First-principles data

[r2SCAN+D4] eta2-AlCu in C2/m, neutral Al vacancy (next to 6 Al and 6 Cu), 30-atom cell: average DOS within approximately ±0.4 eV of the Fermi level = 0.224 states/eV per atom
[LDA+U] strontium zirconium titanium oxide (Sr₂ZrTiO₆) in I4/m, No. 87, (100) slab, 8.4-Å-thick slab (remark: doubtful: it includes the strain energy of another functional's geometry): surface energy γ = 1.52 J/m2
[rSCAN] fluorite-type Al₂Cu: calculated band gap E_g = 0.00 eV [observed: Al2Cu (Al2Cu type, I4/mcm): band gap = 0 eV (a metal, no gap)]
[DFT-PBEsol] SnSi₄C₅ in I4̄m2, No. 119, neutral native tin interstitial (Snᵢ), 50-atom host supercell, chemical potentials taken from the elemental phases: energy of formation = 10.87 eV
[DFT-PBE] tantalum niobium phosphide (TaNbP₂) in Pmm2, No. 25: average DOS within approximately ±0.4 eV of the Fermi level = 0.246 states/eV per atom
[DFT-PBEsol] MoSiO₄ in Cmmm, No. 65 (remark: doubtful: the cell's symmetry or starting geometry may have kept it from a lower structure): average DOS within approximately ±0.4 eV of the Fermi level = 0.334 states/eV per atom
[CHGNet 0.3.0 (machine-learned potential)] tistarite (dititanium trioxide): volume = 10.6 Å³ per atom [observed: volume = 10.53 Å³/atom (diffraction)]
[PW91] (001)-oriented B20 manganese silicide surface, 4.4-Å-thick slab: net magnetization = 1.04 Bohr magnetons per atom
[PET-OMAD-S+D3(BJ) (machine-learned potential)] 2H-stannic sulfide in P3̄m1, No. 164, 2D form, number of layers: 1: cleavage energy E_cl = 0.50 J/m2
[DFT-PBEsol] GaBSb2 in R3m, neutral Ga vacancy, 28-atom cell: average DOS within approximately ±0.4 eV of the Fermi level = 0.189 states/eV per atom
[PBE+D3(BJ)] indium aluminum sulfide (InAlS₃) in Cm, No. 8 (remark: doubtful): electron band mass = 0.41 m0
[PBE+D3] magnesium zinc selenide (MgZnSe₂) in R3m, No. 160: volume = 24.8 Å³ per atom